Crystal & Space group & System & expt. & Functional & Remark & Result \\
\hline
La$_{2}$Si$_{2}$O$_{7}$ & C2/m & - & La2Si2O7 (P-1): volume 13.17 Å³/atom (diffraction) & r2SCAN meta-GGA & - & cell volume per atom 15 Å³ per atom \\
C$_{8}$O$_{4}$Se$_{2}$ & Pnnm & at p = 2 GPa & C8O4Se2 (Pnnm): a = 4.155, b = 8.943, c = 11.601 Å (crystal structure determination, on the paper's own axes) & r2SCAN+D3(BJ) & - & a-axis length 3.781 Å; cell length b 8.694 Å; c-axis lattice parameter 11.38 Å; ρ 2.824 g/cm3; mean NN distance 1.348 Å; smallest first-neighbour distance of carbon 1.201 Å \\
C$_{7}$H$_{7}$NO$_{2}$Te$_{4}$ & P2$_{1}$/c & - & - & rVV10 & without LO-TO splitting & highest phonon wavenumber at q = 0 (without LO–TO splitting) 3358 cm^-1 \\
B19 MoRh & - & - & - & v2-sregTM & - & N(E) within ~0.2 eV of E$_{F}$ 0.808 states/eV per atom; average electron speed at the Fermi level 5.024 10⁵ m/s \\
RuAl5 & P-3m1 & - & - & MACE-MPA-0 (machine-learned potential) & - & c$_{44}$ 32.73 GPa; Voigt-Reuss-Hill Poisson ratio ν$_{VRH}$ 0.308; longitudinal wave speed c$_{L}$ in a polycrystal 5.903 km/s; transverse acoustic velocity v$_{T}$ in polycrystalline form 3.110 km/s; θ$_{D}$ from elastic constants 413.8 K \\
Zr$_{3}$VCN$_{3}$ & P4/mmm & using the Zr$_{3}$HfCN$_{3}$ cell parameters & - & MS-PBEl & - & N(E) within ~0.2 eV of E$_{F}$ 0.360 states/eV per atom; degree of spin polarisation around E$_{F}$ 40.80 %; highest spin moment of any atom 1.915 μ_B \\
C$_{7}$H$_{6}$N$_{2}$ & P2$_{1}$ & at p = 1 GPa & C7H6N2 (P21) at ambient pressure: volume 9.55 Å³/atom (110 K, diffraction) & r2SCAN+D3(BJ) & - & cell volume per atom 9 Å³ per atom \\
Pt$_{2}$Co$_{3}$Si$_{4}$ & P3m1 & - & - & HISS & - & cell volume per atom 13 Å³ per atom \\
FeTe & Fm-3m & - & FeTe (P4/nmm): ordered moment 2.3 μB (for Fe, approximate) & AM05 & not the ground state & N(E) within ~0.2 eV of E$_{F}$ 2.156 states/eV per atom; average electron speed at the Fermi level 2.213 10⁵ m/s; degree of spin polarisation around E$_{F}$ -74.58 %; highest spin moment of any atom 2.387 μ_B \\
MgHf$_{4}$TiNi$_{6}$ & Imm2 & (001) plane strained biaxially by -0.5% & - & r2SCAN meta-GGA & - & a-axis length 4.351 Å; cell length b 6.246 Å; c-axis lattice parameter 13.32 Å; ρ 10.44 g/cm3; mean NN distance 2.585 Å; smallest first-neighbour distance of nickel 2.502 Å \\
Cr$_{4}$Fe & I4/m & - & - & MACE-MPA-0 (machine-learned potential) & - & shear modulus (VRH average) 110.2 GPa; Young's modulus (Voigt–Reuss–Hill average) 276.7 GPa; c$_{11}$ 346.0 GPa; c$_{12}$ 117.3 GPa; c$_{13}$ 111.2 GPa; c$_{33}$ 323.4 GPa \\
HfZr2Pd4As4 & Pm & +1.5% uniaxial strain along [001] & - & PET-MAD-S 1.6 (machine-learned potential) & - & strain-induced change in total energy 1.789 meV atom⁻¹; stress along the uniaxial loading direction (positive for tension) 2.016 GPa \\
Sb$_{2}$STe$_{2}$ & C2/m & - & - & HSE06+D3(BJ) & - & computed VBM–CBM gap 0.0 eV \\
Nb$_{6}$FeSb$_{2}$ & P$\bar{6}$2m & - & - & r2SCAN-L & - & N(E) within ~0.2 eV of E$_{F}$ 0.725 states/eV per atom \\
MgVI$_{4}$ & P2/m & - & - & r2SCAN+rVV10 & - & net spin moment 0.5 μB/atom \\
Ta2WSi2C5 & P3m1 & - & - & SCAN+rVV10 & - & N(E) within ~0.4 eV of E$_{F}$ 0.355 states/eV per atom \\